(100) CaCu2Si2 surface (I4/mmm), 6.1 Å film
functional: DFT (PBE)
calculated energy gap: 0.00 eV

NaKCl2 (R-3m)
functional: r2SCAN meta-GGA
remark: doubtful: it includes the strain energy of another functional's geometry
enthalpy of formation: -2.13 eV/atom

(001) HfVO4 surface (P21/c), 15.3 Å film
functional: DFT (PBEsol)
average nearest-neighbor distance: 1.895 Å
vertical distance between the film's topmost and bottommost nuclei: 14.18 Å
shortest nearest-neighbor distance: 1.732 Å

(110) BiTaO4 surface (I41/amd), 5.3 Å film
functional: revPBE
conduction band minimum below the vacuum level: 4.19 eV

ZrTiSi2 (Pmn21), (100) surface, 9.2 Å film
functional: DFT-LDA
mean density of states in a window of roughly ±0.2 eV centred on EF: 0.513 states/eV per atom

(100) InGaTe5 surface (I-4), 4.0 Å film
functional: DFT-LDA
remark: doubtful: the cell's symmetry or starting geometry may have kept it from a lower structure
conduction band minimum below the vacuum level: 5.04 eV

rock salt AlAs
functional: PET-MAD-S 1.6 (machine-learned potential)
Voigt–Reuss–Hill shear modulus: 50.37 GPa
Hill Young's modulus EH: 126.7 GPa
stiffness matrix element C11: 172.8 GPa
stiffness matrix element C12: 44.08 GPa
stiffness matrix element C44: 42.72 GPa
measured: AlAs (F-43m): shear modulus = 42.4 GPa, Young's modulus = 116 GPa

wurtzite GaAs (P63mc), (10-10) surface, 13.9 Å film
functional: DFT-LDA
conduction band minimum below the vacuum level: 4.21 eV
measured: GaAs (F-43m): electron affinity = 4.07 eV (300 K)

LiAg (I41/amd)
functional: WC
volume: 15.6 Å³ per atom
measured: LiAg (Pm-3m): volume = 15.90 Å³/atom (diffraction)

LiCr3O8 (Pnnm), neutral O monovacancy (site 1 of 3), 48-atom cell
functional: r2SCAN meta-GGA
remark: not the ground state
total magnetic moment per cell: 14 μB
highest spin moment of any atom: 2.292 μB

ordered In2S2.5Se0.5 (C2), neutral Se-on-S antisite defect (site 1 of 3), 40-atom cell, from the pure elements
functional: r2SCAN meta-GGA
defect formation enthalpy ΔHf: 0.27 eV

(11-20) NiFe surface (P-6m2), 4.9 Å film
functional: DFT (PBEsol)
mean density of states in a window of roughly ±0.2 eV centred on EF: 1.065 states/eV per atom
spin polarisation in the vicinity of the Fermi level: -59.65 %
highest spin moment of any atom: 2.932 μB

HfSnSe4 (C2/m), sheet, 2 layers
functional: DFT (PBE)
mean density of states in a window of roughly ±0.2 eV centred on EF: 0.214 states/eV per atom

Ti3Co3GeSi2 (P31m), neutral Ge-on-Si antisite defect, 27-atom cell, from the pure elements
functional: r2SCAN meta-GGA
defect formation enthalpy ΔHf: 0.50 eV

AgCrS2 (R3m), (11-20) surface, 5.3 Å film
functional: r2SCAN meta-GGA
work function φ: 5.37 eV

ordered Ga0.2Al0.8Sb (R3m), neutral Ga monovacancy, 40-atom cell
functional: DFT-LDA
remark: doubtful
total magnetic moment per cell: 0.188 μB
highest spin moment of any atom: 0.062 μB

VOCl, sheet
functional: DFT (PBEsol)
mean density of states in a window of roughly ±0.4 eV centred on EF: 0.737 states/eV per atom
spin polarisation in the vicinity of the Fermi level: 97.68 %
highest spin moment of any atom: 1.466 μB

(010) Ca2Cu surface (Pnma), 8.3 Å film
functional: r2SCAN meta-GGA
mean density of states in a window of roughly ±0.2 eV centred on EF: 0.722 states/eV per atom

Pb4SnSe3Te2 (Cm), Bi replacing Te (site 2 of 2), 1 in 6
functional: DFT (PBE)
remark: doubtful: the moment doesn't fit the electron count, so bands are partly filled on this k-mesh
calculated largest energy gap near the Fermi level: 0.234 eV
calculated energy of the lowest unoccupied state relative to the highest occupied state: 0.000 eV

Hf2Nb4B2C3 (C2)
functional: DFT (PBE)
mean density of states in a window of roughly ±0.4 eV centred on EF: 0.328 states/eV per atom
energy of mixing ΔE_mix (reference states: Hf2Nb4C5 and Hf2Nb4B5, both in space group C2): -17.99 meV/atom

CdBe3SSe3 (R3m), Sb substituting for S, 1 in 4
functional: r2SCANh
calculated largest energy gap near the Fermi level: 1.732 eV
calculated energy of the lowest unoccupied state relative to the highest occupied state: 0.943 eV
highest spin moment of any atom: 0.271 μB

(111) Au surface (Fm-3m), 7.1 Å film
functional: PBEsol+D3
mean density of states in a window of roughly ±0.2 eV centred on EF: 0.279 states/eV per atom

As2Te3, S replacing As (3-fold site) in a sheet, 12.5% S
functional: AM05
remark: doubtful
work function φ: 4.41 eV

(11-20) KScO2 surface (R-3m), 6.4 Å film
functional: DFT (PBEsol)
conduction band minimum below the vacuum level: 1.13 eV